Computed values

Task: estimate the PET-OMAD-S (machine-learned potential) result for Sc2Ag4MgAl [P4/mmm, tetragonal] (superlattice with a 1 + 1 repeat).
Answer: shear modulus (Hill average) 30.37 GPa, Young's modulus (Hill average) 81.57 GPa, Poisson's ratio (Hill average) 0.343, longitudinal speed of sound in a polycrystal 4.361 km/s, transverse speed of sound in a polycrystal 2.132 km/s and elastic Debye temperature 273.1 K

Q: What does SevenNet-l3i5+D3(BJ) (machine-learned potential) give for TiSnSe2S2 [P3m1, trigonal] (superlattice with a 2 + 2 repeat)?
A: The shear modulus (Hill average) is 18.32 GPa, the Young's modulus (Hill average) is 47.73 GPa, the elastic constant C11 is 108.8 GPa, the elastic constant C12 is 39.36 GPa, the elastic constant C13 is 18.24 GPa and the elastic constant C33 is 41.95 GPa.

Q: What does MACE-MPA-0 (machine-learned potential) give for ZrTaCP [P4/mmm]?
A: The shear modulus (Hill average) is 97.41 GPa, the Young's modulus (Hill average) is 247.0 GPa, the elastic constant C11 is 274.6 GPa, the elastic constant C12 is 182.8 GPa, the elastic constant C13 is 48.68 GPa and the elastic constant C33 is 492.5 GPa.

Task: estimate the SevenNet-0 (machine-learned potential) result for BeFeNiSi [F-43m, cubic].
Answer: shear modulus (Hill average) 43.42 GPa, Young's modulus (Hill average) 121.2 GPa, elastic constant C11 225.4 GPa, elastic constant C12 178.9 GPa, elastic constant C44 65.86 GPa and highest zone-centre vibration of the computed cell 400.4 cm⁻¹

Q: What does PET-OMat-S (machine-learned potential) give for In4Ga2Sb3As3 [Pmn21] (2 + 2 superlattice)?
A: The shear modulus (Hill average) is 23.95 GPa, the Young's modulus (Hill average) is 60.87 GPa, the Poisson's ratio (Hill average) is 0.271, the Vickers hardness (empirical estimate) is 3.616 GPa, the longitudinal speed of sound in a polycrystal is 3.780 km/s and the transverse speed of sound in a polycrystal is 2.118 km/s.

Task: estimate the EAM (force field) result for TaMoW6 [R-3m, rhombohedral] (superlattice with a 1 + 1 repeat).
Answer: shear modulus (Hill average) 140.5 GPa, Young's modulus (Hill average) 362.4 GPa, elastic constant C11 476.3 GPa, elastic constant C12 194.8 GPa, elastic constant C13 190.3 GPa and elastic constant C33 479.4 GPa

Task: estimate the PET-OMat-S (machine-learned potential) result for WVO4 [Pnc2, orthorhombic].
Answer: shear modulus (Hill average) 64.11 GPa, Young's modulus (Hill average) 172.5 GPa, highest zone-centre vibration of the computed cell 726.9 cm⁻¹, Poisson's ratio (Hill average) 0.345, longitudinal speed of sound in a polycrystal 6.124 km/s and transverse speed of sound in a polycrystal 2.976 km/s

Task: estimate the MACE-MPA-0 (machine-learned potential) result for Al3Ga3P2As4 [Pmn21] (2 + 2 superlattice).
Answer: shear modulus (Hill average) 38.15 GPa and Young's modulus (Hill average) 98.61 GPa

Task: estimate the GFN1-xTB (tight binding) result for ordered Si0.5Ge0.5 [I-4m2, tetragonal] (superlattice with a 3 + 3 repeat).
Answer: shear modulus (Hill average) 40.06 GPa and Young's modulus (Hill average) 102.7 GPa

Task: estimate the PET-OMat-S (machine-learned potential) result for SnGe3Te2Se2 [Cm, monoclinic] (superlattice with a 4 + 4 repeat).
Answer: shear modulus (Hill average) 15.81 GPa, Young's modulus (Hill average) 40.05 GPa, Poisson's ratio (Hill average) 0.266, longitudinal speed of sound in a polycrystal 2.956 km/s, transverse speed of sound in a polycrystal 1.669 km/s and elastic Debye temperature 183.3 K

Task: estimate the MACE-MPA-0 (machine-learned potential) result for MnFeW2Si4 [Pmm2, orthorhombic] (superlattice with a 1 + 1 repeat).
Answer: shear modulus (Hill average) 65.39 GPa and Young's modulus (Hill average) 171.4 GPa

Task: estimate the PET-OMat-S (machine-learned potential) result for HfTiCN [Pm, monoclinic] (superlattice with a 2 + 2 repeat).
Answer: shear modulus (Hill average) 159.8 GPa, Young's modulus (Hill average) 393.4 GPa, Poisson's ratio (Hill average) 0.231, longitudinal speed of sound in a polycrystal 6.961 km/s, transverse speed of sound in a polycrystal 4.116 km/s and elastic Debye temperature 608.4 K
In experiments on HfTiCN (alloy, Fm-3m), the Poisson's ratio is 0.21 (sound velocity).

Q: What does PBE give for wurtzite aluminium arsenide [P6_3mc, hexagonal]?
A: The shear modulus (Hill average) is 38.59 GPa, the Young's modulus (Hill average) is 97.19 GPa, the elastic constant C11 is 124.1 GPa, the elastic constant C12 is 45.08 GPa, the elastic constant C13 is 31.54 GPa and the elastic constant C33 is 141.3 GPa.
Experiment gives AlAs (F-43m) a shear modulus of 42.4 GPa and a Young's modulus of 116 GPa.

Q: What does PET-OMat-S (machine-learned potential) give for AlInMnNi [P4mm, tetragonal] (superlattice with a 1 + 1 repeat)?
A: The shear modulus (Hill average) is 58.33 GPa, the Young's modulus (Hill average) is 147.5 GPa, the highest zone-centre vibration of the computed cell is 309.4 cm⁻¹, the Poisson's ratio (Hill average) is 0.264, the longitudinal speed of sound in a polycrystal is 4.976 km/s and the transverse speed of sound in a polycrystal is 2.817 km/s.

Q: What does PET-OMat-S+D3(BJ) (machine-learned potential) give for FeSeS [P2/m, monoclinic] (superlattice with a 1 + 1 repeat)?
A: The shear modulus (Hill average) is 111.7 GPa, the Young's modulus (Hill average) is 268.1 GPa, the highest zone-centre vibration of the computed cell is 405.7 cm⁻¹, the Poisson's ratio (Hill average) is 0.200, the longitudinal speed of sound in a polycrystal is 6.889 km/s and the transverse speed of sound in a polycrystal is 4.218 km/s.

Q: What does PET-OMat-S (machine-learned potential) give for MnCrRhCo [P4/nmm] (1 + 1 superlattice)?
A: The shear modulus (Hill average) is 72.69 GPa and the Young's modulus (Hill average) is 193.3 GPa.

Task: estimate the PET-OMat-S (machine-learned potential) result for Cu3TeSe [Pm, monoclinic] (superlattice with a 2 + 2 repeat).
Answer: shear modulus (Hill average) 11.62 GPa, Young's modulus (Hill average) 32.96 GPa, Poisson's ratio (Hill average) 0.418, longitudinal speed of sound in a polycrystal 3.393 km/s, transverse speed of sound in a polycrystal 1.274 km/s and elastic Debye temperature 163.0 K

Task: estimate the MACE-MPA-0 (machine-learned potential) result for NaAgCl2 [P4/mmm, tetragonal] (superlattice with a 1 + 1 repeat).
Answer: shear modulus (Hill average) 10.45 GPa, Young's modulus (Hill average) 28.19 GPa, Poisson's ratio (Hill average) 0.349, longitudinal speed of sound in a polycrystal 3.490 km/s, transverse speed of sound in a polycrystal 1.682 km/s and elastic Debye temperature 198.9 K

Q: What does GFN1-xTB (tight binding) give for ordered Al0.5Ga0.5As [P3m1, trigonal] (superlattice with a 3 + 3 repeat)?
A: The shear modulus (Hill average) is 29.71 GPa and the Young's modulus (Hill average) is 76.76 GPa.

Task: estimate the RPBE result for B2 rubidium chloride.
Answer: shear modulus (Hill average) 6.70 GPa, Young's modulus (Hill average) 17.47 GPa, elastic constant C11 37.32 GPa, elastic constant C12 3.54 GPa, elastic constant C44 3.19 GPa and Poisson's ratio (Hill average) 0.303
When RbCl (Fm-3m) is measured, the shear modulus is 7.8 GPa. When RbCl (NaCl structure, Fm-3m) is measured, the Poisson's ratio is 0.298 (polycrystal, 298 K, Voigt-Reuss-Hill average of single-crystal constants, from single-crystal elastic constants). When RbCl (cubic, Fm-3m) is measured, the Young's modulus is 21 GPa (polycrystal, 293 K).

Task: estimate the MACE-MPA-0 (machine-learned potential) result for HfTiPdZn [P4mm, tetragonal] (superlattice with a 1 + 1 repeat).
Answer: shear modulus (Hill average) 26.18 GPa, Young's modulus (Hill average) 72.55 GPa and highest zone-centre vibration of the computed cell 199.9 cm⁻¹

Task: estimate the SevenNet-0 (machine-learned potential) result for TaNbAsP [Pmm2, orthorhombic] (superlattice with a 2 + 2 repeat).
Answer: shear modulus (Hill average) 59.45 GPa and Young's modulus (Hill average) 159.6 GPa

Q: What does SevenNet-0 (machine-learned potential) give for Na2Ag2TeSe [P4mm, tetragonal] (superlattice with a 1 + 1 repeat)?
A: The shear modulus (Hill average) is 9.89 GPa, the Young's modulus (Hill average) is 26.60 GPa and the highest zone-centre vibration of the computed cell is 144.5 cm⁻¹.

Task: estimate the SevenNet-0 (machine-learned potential) result for NaAgTe [P4/nmm, tetragonal].
Answer: shear modulus (Hill average) 6.87 GPa, Young's modulus (Hill average) 18.81 GPa, elastic constant C11 35.76 GPa, elastic constant C12 12.82 GPa, elastic constant C13 20.46 GPa and elastic constant C33 39.32 GPa